LDA run on Sn3ZrS7Se in Pm, sheet, 1-layer-thick film finished: valence band maximum below the vacuum level = 6.30 eV
HSE06 run on barium holmium tantalate(110) in Fm-3m, 5.9 Å thick finished: valence band maximum below the vacuum level = 5.89 eV
HISS run on Ba3NF3(010) in P21/m, 4.0 Å thick finished: valence band maximum below the vacuum level = 2.86 eV
rev-vdW-DF2 run on SrPb2F6 in Immm, (001) surface, 18.6 Å film finished: valence band maximum below the vacuum level = 6.29 eV
LDA run on Zn6S5Te in C2, (100) surface, 5.8 Å film finished: valence band maximum below the vacuum level = 5.67 eV
vdW-DF-cx run on RuOsP4(110) in P2/m, 5.0 Å thick finished: valence band maximum below the vacuum level = 4.75 eV
vdW-DF3-opt2 run on RbCaSb, (100) film, about 11 Å thick, with Ba for the outermost Ca finished: valence band maximum below the vacuum level = 2.75 eV
HSE06 run on In3Se2S2(010) in C2/m, 7.7 Å thick finished: valence band maximum below the vacuum level = 6.36 eV
LDA run on orthorhombic antimony selenide in Pnma, sheet, 2-layer-thick film finished: valence band maximum below the vacuum level = 5.04 eV; vs experiment: Sb2Se3 (orthorhombic, Pbnm setting, Pnma): ionisation energy 5.13 eV ((100) face, XPS valence band edge and secondary electron cut-off)
r2SCAN-L run on RbCs2AsF6(110) in Fm-3m, 6.6 Å thick finished: valence band maximum below the vacuum level = 5.08 eV
HISS run on GaAuTe3(010) in P-1, 19.2 Å thick finished: valence band maximum below the vacuum level = 5.03 eV
HLE16 run on LiAlH4 in I41/a, (001) surface, 10.4 Å film finished: valence band maximum below the vacuum level = 7.92 eV
MS2 run on RhLiSe2(10-10) in P-3m1, 16.3 Å thick finished: valence band maximum below the vacuum level = 5.44 eV
vdW-DF-C09 run on ZnSnPSb in Cc, (010) surface, 8.4 Å film finished: valence band maximum below the vacuum level = 4.85 eV
HSE06 run on Ba2HgAsBi(110) in Cmc21, 9.2 Å thick finished: valence band maximum below the vacuum level = 2.82 eV
LDA run on Cd2MgO3(100) in Cmc21, 5.3 Å thick finished: valence band maximum below the vacuum level = 5.87 eV
HISS run on Al3In2P4Sb(010) in Cm, 6.1 Å thick finished: valence band maximum below the vacuum level = 6.04 eV
mBEEF run on BiSF in P3m1, sheet, 1 layer (remark: doubtful) finished: valence band maximum below the vacuum level = 7.53 eV
r²SCAN run on Zn3Mg2S4Se(010) in Cm, 3.9 Å thick finished: valence band maximum below the vacuum level = 6.53 eV
HSE06+D3 run on Sn2HfSe6 in P-31m, sheet, 2-layer-thick film finished: valence band maximum below the vacuum level = 6.70 eV
revTPSS run on RhKSe2(11-20) in R-3m, 9.6 Å thick finished: valence band maximum below the vacuum level = 3.62 eV
GGA-PBEsol run on InMnI3 in C2/m, (110) surface, 8.5 Å film (remark: not the ground state) finished: valence band maximum below the vacuum level = 5.68 eV
BEEF-vdW run on CdPb3SSe3, neutral Pb_Cd defect in a sheet, 32 atoms per supercell (remark: doubtful) finished: valence band maximum below the vacuum level = 4.77 eV
GGA-PBEsol run on Ge2Si5 in C2/m, (100) surface, 15.7 Å film, hydrogen-capped finished: valence band maximum below the vacuum level = 4.57 eV
r²SCAN run on In5NP2Sb2 in R3m, (11-20) surface, 4.2 Å film finished: valence band maximum below the vacuum level = 5.43 eV
r²SCAN run on TaLiO2(11-20) in P63/mmc, 4.3 Å thick finished: valence band maximum below the vacuum level = 3.21 eV
HSE06 run on SnTi2Hf2S10, Te_S defect (next to 1 Sn and 2 Ti) in a sheet, 1 in every 30 substituted finished: valence band maximum below the vacuum level = 6.65 eV
HISS run on CdZn4S5 in Imm2, (010) surface, 9.6 Å film finished: valence band maximum below the vacuum level = 7.00 eV
r²SCAN run on BiAgBa(11-20) in P-6m2, 9.7 Å thick finished: valence band maximum below the vacuum level = 3.21 eV
GGA-PBEsol run on HgCu2SiS2Se2(110) in Fmm2, 8.3 Å thick finished: valence band maximum below the vacuum level = 5.53 eV
r2SCAN+rVV10 run on CoPTe(010) in P21/c, 11.5 Å thick finished: valence band maximum below the vacuum level = 4.95 eV
LDA run on Ag2S3(100) in Fdd2, 6.0 Å thick finished: valence band maximum below the vacuum level = 5.73 eV